Computed values

Within DFT-r2SCAN, NiPt₂Pd₃Fe₂ (#38) (-3% uniaxial strain along [010]) (remark: doubtful) is found to have a strain-induced change in total energy of 11.25 meV/atom. Within DFT-r2SCAN, Ga₅N₄P (#119) (on the lattice of Al5N4P) is found to have a density of states within about 0.2 eV of the Fermi energy of 0.026 states/eV per atom. Within DFT-r2SCAN, CuAgPdSe₄ (#74) is found to have a calculated density of 6.535 g/cm³, a mean NN distance of 2.482 Å, an a-axis lattice constant of 7.057 Å, a length of lattice vector b of 7.450 Å, a lattice constant c of 11.48 Å and an average Se-site bond length (first coordination sphere) of 2.508 Å. Within AM05, MgCu2O3 (Pmmn) (+3% shear strain between [100] and [001]) is found to have a calculated band gap of 0.00 eV. Experimentally, unstrained MgCu2O3 (Pmmn) has a band gap of 1.0 eV. NbTiSi₄ (#22) (-1.2% uniaxial strain along [010]) was studied in SCAN, where its calculated band gap equals 0.00 eV. Within r²SCAN+D3(BJ), AlGaBP₃ (#8) (remark: doubtful: it includes the strain energy of another functional's geometry) is found to have a formation enthalpy of -0.42 eV per atom. Zn₃SnSe₃Te (#160) was studied in SOGGA, where its density of states within about 0.2 eV of the Fermi energy equals 0.171 states/eV per atom. PdZr₆Se₂ (#189) was studied in SCAN, where its density of states within about 0.2 eV of the Fermi energy equals 0.498 states/eV per atom. Within DFT-r2SCAN, Au3BiSe4 (I-42m) is found to have a calculated density of 8.371 g/cm³, a mean NN distance of 2.594 Å, an a-axis lattice constant of 6.076 Å, a lattice constant c of 11.99 Å and a mean bond length between the Au site and its 4 nearest neighbours of 2.567 Å. SmSF (#129) was studied in DFT-PBEsol, where its total magnetic moment per atom equals 1.67 Bohr magnetons per atom. Within PBEsol+DMFT, Ga₂Mn₃Ni₃ (#47) (remark: not the ground state) is found to have a largest lasting magnetic moment of any d shell in the paramagnetic regime of 3.218 μ_B and a highest instantaneous on-site magnetic moment of the d electrons of 3.439 μ_B. Pd₂Pt₂Ba₂Sb₃ (#119) was studied in HSE12s, where its density of states within about 0.2 eV of the Fermi energy equals 0.311 states/eV per atom.